Task: estimate the GFN1-xTB (tight binding) result for AlB3N2As2 (R3m).
Answer: atomic volume 11.0 Å³/atom

Task: estimate the DFT-PBEsol result for Bi3Sb (Pm).
Answer: smallest first-neighbour distance of antimony 2.998 angstrom and longest Sb bond length in the first coordination shell 3.003 angstrom

Task: estimate the DFT-r2SCAN result for RhCo2Al6 (P4/mmm) (at 4 GPa).
Answer: electronic DOS in a window of about ±0.2 eV centered on the Fermi energy 0.395 states/eV per atom

Task: estimate the PET-MAD-S 1.6+D3(BJ) (machine-learned potential) result for In3Ga2AlP6 (Cm) (remark: without LO-TO splitting).
Answer: highest phonon wavenumber at q = 0 (without LO–TO splitting) 425 1/cm

Task: estimate the DFT-PBEsol result for Mg3PdCo8 (P-4m2).
Answer: calculated energy gap 0.00 eV

Q: What does DFT-PBEsol give for TiVMnRu (P4mm) (at the lattice parameters of TiVMnFe)?
A: The electronic DOS in a window of about ±0.2 eV centered on the Fermi energy is 0.316 states/eV per atom and the Fermi velocity averaged over the Fermi surface is 4.400 10⁵ m/s.

In experiments on ZrO2 (P42/nmc), the volume is 11.13 Å³/atom (diffraction).
Q: What does rigid-ion Morse (force field) give for tetragonal zirconium(IV) oxide (remark: doubtful)?
A: The atomic volume is 11.0 Å³/atom.

Q: What does DFT-PBEsol give for NbWV2O8 (Cmm2) (FM ordering)?
A: The ΔE_f is -2.44 eV/atom.

Q: What does DFT-PBE give for IrMoO5 (Amm2) (-1.5% biaxial strain parallel to (001))?
A: The electronic DOS in a window of about ±0.2 eV centered on the Fermi energy is 0.277 states/eV per atom, the E_strain is 10.90 meV/atom and the mean in-plane normal stress in the tension-positive convention is -8.618 GPa.

Task: estimate the DFT (LDA) result for CrMoO6 (P4mm) (remark: doubtful: it relaxed to a cell whose proportions differ from the given one's by over 8%).
Answer: ΔE_f -1.98 eV/atom

Q: What does DFT-PBEsol give for a sheet of ordered WS0.5Se1.5 (remark: doubtful)?
A: The ionisation energy is 5.43 eV.

Q: What does DFT-PBE give for Cd2Sn2C3 (R3m)?
A: The calculated energy gap is 0.00 eV.

Task: estimate the PET-MAD-S 1.6 (machine-learned potential) result for SnSi3C2Ge2 (Pm).
Answer: ΔE_f 0.27 eV/atom

Q: What does DFT-PBE give for C11b Hf2Cu (+2.4% [001] uniaxial strain)?
A: The lowest optical phonon frequency at Γ (imaginary shown as negative) is 119.9 1/cm.

Measurements on GaAl2N3 (alloy, P63mc) find a band gap of 4.87 eV (film, optical transmittance and reflectance).
Q: What does WC give for GaAl2N3 (Immm)?
A: The calculated direct band gap is 2.826 eV.

Task: estimate the GFN1-xTB (tight binding) result for ordered AlP0.5As0.5 (Cm) (at 1.5 GPa).
Answer: atomic volume 21.0 Å³/atom

Task: estimate the r²SCAN+rVV10 result for SiCO4 (Cmmm) (at 5 GPa).
Answer: atomic volume 7.1 Å³/atom

Experimentally, unstrained Zn2As2O7 (C2/c) has a volume of 12.13 Å³/atom (240 K, diffraction).
Task: estimate the DFT-PBE result for Zn2As2O7 (zinc pyroarsenate) (C2/m) (-2.4% biaxial strain parallel to (010)).
Answer: atomic volume 12.3 Å³/atom

Q: What does MACE-MPA-0 (machine-learned potential) give for Hf2ZrNb2N5 (R-3m) (+2% biaxial strain parallel to (0001))?
A: The atomic volume is 11.7 Å³/atom.

Task: estimate the DFT-PBEsol result for SnSb (tin antimonide) (P6/mmm) (at 3 GPa).
Answer: electronic DOS in a window of about ±0.2 eV centered on the Fermi energy 0.488 states/eV per atom and Fermi velocity averaged over the Fermi surface 13.95 10⁵ m/s

Q: What does DFT-PBE give for NiW3 (Fm-3m) (at the lattice parameters of TaW3)?
A: The magnetic moment per atom is 0.00 μB per atom.

Measurements on unstrained Mo3Ga (Pm-3n) find a volume of 15.06 Å³/atom (40 K, diffraction).
Q: What does DFT-PBE give for A15 Mo3Ga (Pm-3n) (+0.75% uniaxial strain along [001])?
A: The atomic volume is 15.4 Å³/atom.

Q: What does DFT-HSE06 give for a sheet of Fe2S2Se (remark: not the ground state)?
A: The maximum local spin moment is 1.824 μ_B.

Task: estimate the DFT (LDA) result for Ag2SiTeO6 (R3) (+1.2% biaxial strain parallel to (0001)).
Answer: atomic volume 12.0 Å³/atom